| compound | space group | system | functional | volume [Å³/atom] | lab value |
|---|---|---|---|---|---|
| SrMg2Bi2 | P-3m1 | - | PBE | 32.7 | - |
| InGaNAs | R3m | -1% (11-20) biaxial strain | PET-OMat-S (machine-learned potential) | 19.4 | - |
| Ca2MnCuO6 | P4/mmm | - | PBEsol | 10.4 | - |
| Cd2ZnSeTe2 | P3m1 | +0.8% (10-10) biaxial strain | PET-OMAD-S (machine-learned potential) | 30.3 | - |
| Na6AsPSe8 | P-4 | -0.75% biaxial strain in the (001) plane | PBE | 25.3 | - |
| ordered GaP0.5As0.5 | Cm | -3% (100) biaxial strain | MACE-MPA-0 (machine-learned potential) | 21.3 | - |
| tantalum pentoxide | I4/mmm | - | optB88-vdW | 19.1 | Ta2O5 (Pmmm): volume 12.73 Å³/atom (diffraction) |
| HgZn5Te6 | Cm | - | r2SCAN | 29.6 | - |
| PtFeCoNi | Pmm2 | - | PBEsol | 11.9 | - |
| ordered InTe0.5S0.5 | R-3m | P = 0.5 GPa | PBE | 26.6 | - |
| ordered Ge0.5Si2.5N4 | Pm | +1.2% uniaxial strain parallel to [001] | MACE-MPA-0 (machine-learned potential) | 11.0 | - |
| ZrMoN2 | R-3m | - | PBEsol | 10.8 | - |
| ordered Sc0.8Ga0.2N | I4/mmm | - | PET-MAD-S 1.6+D3(BJ) (machine-learned potential) | 10.8 | - |
| Pt3NiCu8 | Pmmm | -0.75% uniaxial strain parallel to [100] | MACE-MPA-0 (machine-learned potential) | 12.9 | - |
| silver | R-3m | - | PET-MAD-S 1.6 (machine-learned potential) | 17.5 | Ag (Fm-3m): volume 17.06 Å³/atom (diffraction) |
| Pb2GeS2Se | P3m1 | - | PBE | 25.9 | - |